First-principles data

- orthorhombic LiNa2N3O6 (Imm2), (010) facet, 5.1 Å film: r2SCAN+rVV10 EA 2.5 eV
- epsilon-In2S3, (0001) facet, 6.0 Å film: HSE06@PBE calculated electronic band gap 2.1 eV; vs measured: bulk In2S3 (I41/amd): band gap = 2.1 eV
- TiO2 (P3221): DFT (PBE) ΔH_f -3.0 eV atom⁻¹; vs measured: TiO2 (phase not stated): formation enthalpy = -939.7 kJ/mol (298.15 K)
- trigonal Ge2Sb2S5 (P-3m1), 2D form, 2 layers: rev-vdW-DF2 mean NN distance 2.689 Å, vertical height h between the lowest and highest atoms 28.25 Å, average layer-to-layer distance 15.47 Å
- monoclinic CoFe4 (C2/m), (100) facet, 6.9 Å film: DFT (PBEsol) (remark: doubtful) vacuum work function 4.7 eV
- monoclinic Nb2Hf2CN3 (Pm), point defect Ta_Nb (next to 2 C and 4 N), 1 in 8: PET-OMat-S (machine-learned potential) substitution energy -0.1 eV
- In2Ga2Se3Te (P3m1), neutral Te vacancy, under -3% of biaxial strain in the (0001) plane (on the ordered crystal's own axes), 32-atom cell, from the pure elements: PBE+D3(BJ) E_f 0.4 eV
- AuCuSn8 (C222): PBE+rVV10L (remark: doubtful: it includes the strain energy of another functional's geometry) ΔH_f -0.1 eV atom⁻¹
- cubic ordered Al0.25Ga0.75P (P-43m): DFT (PBE) ΔH_f -0.5 eV atom⁻¹
- trigonal Ge3SSeTe (P3m1), neutral point defect Vac_S, 24-atom cell: DFT (PBEsol) average outward displacement of the defect's nearest neighbors -0.111 Å, largest host-atom relaxation distance 0.165 Å
- hexagonal AsTe (P63/mmc): DFT (PBEsol) density of states within about 0.4 eV of the Fermi energy 0.526 states/eV per atom
- rhombohedral ordered Cd0.5Zn0.5Se (R3m), (11-20) facet, 6.2 Å film: DFT (PBEsol) calculated electronic band gap 1.7 eV; vs measured: bulk Cd0.5Zn0.5Se (alloy, F-43m): band gap = 2.1 eV (experimental value quoted from Adachi's 2009 compilation)
- tetragonal Ti2ZrPb3O9 (P4mm), neutral point defect Vac_Ti (site 2 of 2), 30-atom cell: DFT (PBE) largest host-atom relaxation distance 0.944 Å
- rock-salt InN (Fm-3m), (001) surface, 13.9 Å film: rev-vdW-DF2 (remark: doubtful: it includes the strain energy of another functional's geometry) surface energy γ 0.9 J/m^2
- TiNbRu2 (Fm-3m), (110) surface, 4.4 Å film: DFT (PBEsol) vacuum work function 4.4 eV
- monoclinic Al5Mo (C2/c), point defect Ge_Al (next to 10 Al and 2 Mo), 1 in 30: PET-MAD-S 1.6 (machine-learned potential) substitution energy 0.7 eV
- C49 TiSi2 (Cmcm), (001) facet, 8.9 Å film: DFT (PBEsol) surface energy γ 1.9 J/m^2
- triclinic ordered Na0.5Li0.5Sn2As2 (P-1): DFT (r2SCAN) unit-cell parameter a 3.968 Å, lattice constant b 7.026 Å, lattice parameter c 9.211 Å
- GaAs, (110) facet, 8.1 Å film: DFT (LDA) ionization potential 5.2 eV; vs measured: ionisation energy = 5.56 eV ((110) face)
- zinc-blende CdSe: SevenNet-0 (machine-learned potential) bulk modulus B 45 GPa; vs measured: CdSe (P63mc): bulk modulus = 55 GPa
- rhombohedral BiSbSTe2 (R3m), 2D form, 3 layers: DFT (LDA) (remark: doubtful: the gap is so narrow that the bands may be crossed or inverted) calculated electronic band gap 0.0 eV
- Fe5Ni (Cmmm), (010) surface, 6.0 Å film: DFT (PBE) density of states within about 0.2 eV of the Fermi energy 1.194 states/eV per atom, spin polarization ratio near the Fermi energy -67.70 %, largest local magnetic moment (spin contribution) 2.753 Bohr magnetons
- monoclinic SiSe2 (C2/c): PET-OMat-S+D3(BJ) (machine-learned potential) mean atomic volume 27 A^3/atom; vs measured: SiSe2 (Ibam): volume = 28.28 Å³/atom (diffraction)
- hexagonal NbSe2 (P63/mmc), 2D form, 3 layers: DFT (r2SCAN) vacuum work function 5.7 eV; vs measured: NbSe2 (P63/mmc): work function = 5.9 eV
- tetragonal ordered Si1.5Ge0.5C (I-4m2), (100) facet, 9.8 Å film: PET-MAD-S 1.6 (machine-learned potential) surface energy γ 1.4 J/m^2
- hafnon (HfSiO4), neutral point defect Vac_Si, 36-atom cell: PW91 net spin magnetic moment per cell 4 Bohr magnetons, largest local magnetic moment (spin contribution) 0.803 Bohr magnetons
- tetragonal LaC2 (I4/mmm), (110) facet, 5.6 Å film: DFT (PBE) surface energy γ 0.6 J/m^2
- hexagonal BiMg (P-6m2): DFT (LDA) density of states within about 0.2 eV of the Fermi energy 0.504 states/eV per atom
- hexagonal SnC (P63mc), neutral point defect Vac_C (site 2 of 2), 32-atom cell: r2SCAN+rVV10 calculated largest eigenvalue gap in the neighborhood of the Fermi level 0.224 eV, calculated E_gap (HOMO-LUMO) 0.000 eV
- tetragonal Bi3SrBaSb3 (P-4m2): PBEsol+D3(BJ) density of states within about 0.4 eV of the Fermi energy 0.574 states/eV per atom
- tetragonal In3P2As (I-4m2): DFT (PBEsol) mean atomic volume 26 A^3/atom
- monoclinic Mo2Ti (P21/m), (010) facet, 8.8 Å film: DFT (PBEsol) mean NN distance 2.600 Å, geometric slab thickness excluding atomic radii 6.588 Å, shortest interatomic distance 2.564 Å